First-principles data

NaBeSb in P6₃/mmc, under biaxial strain of -2.4% in the (0001) plane, other dimensions fixed by GW (G0W0@PBE) -> computed E_g 1.29 eV
GeSi₅C₅Sn in P3 by HSE06@PBE -> computed E_g 2.60 eV
rock-salt LiCl, (110)-plane biaxial strain: +2% by PBEsol -> computed E_g 6.11 eV [experiment: unstrained LiCl (rock salt, Fm-3m): band gap = 9.4 eV (mostly low-temperature values)]
YBi₂O₄Cl in P4/mmm, under uniaxial strain of +0.75% in the [001] direction by revTPSS -> computed E_g 1.41 eV [experiment: YBi2O4Cl (P4/mmm): optical gap = 2.5 eV (from a Tauc plot that assumes an indirect gap, at an unstated temperature, by diffuse reflectance, on a powder)]
half-Heusler TiCoSb, under uniaxial strain of -1.2% in the [110] direction by optB88-vdW -> computed E_g 0.98 eV
AlB₂N₃ in Cm, P = 12 GPa by HSE06@PBE -> computed E_g 4.17 eV
Pb₂Si₂CGe₃ in Amm2 by PBE -> computed E_g 0.00 eV
AlSb, (111)-plane biaxial strain: +2.4% by RPBE -> computed E_g 0.84 eV [experiment: unstrained AlSb (F-43m): band gap = 1.6 eV]